Simulation summary

formula, space group, case, method, volume [Å³/atom], lab value
IrAlO4, I41md, -, DFT (r2SCAN), 10, -
FrCsAu6Se4, C2/m, +1.6% biaxial strain in the (010) plane, hybrid DFT (HSE06), 35, -
Mg2Zn3SSe4, R3m, +3% biaxial strain in the (10-10) plane, DFT (r2SCAN), 24, -
CuGeO3, P21/c, -1.5% biaxial strain in the (001) plane, PET-OMAD-S (machine-learned potential), 10, unstrained CuGeO3 (Pmma): volume = 11.95 Å³/atom (diffraction)
cubic BaZrO3, Pm-3m, -, DFT (r2SCAN), 15, volume = 14.73 Å³/atom (diffraction)
NiWSb2, P63/mmc, -, HSE12s, 18, -
La2Y4Li5Ag, I4/mmm, -, SevenNet-l3i5 (machine-learned potential), 27, -
In5SnSb2AsTe, P1, +3% biaxial strain in the (001) plane, DFT (PBEsol), 35, -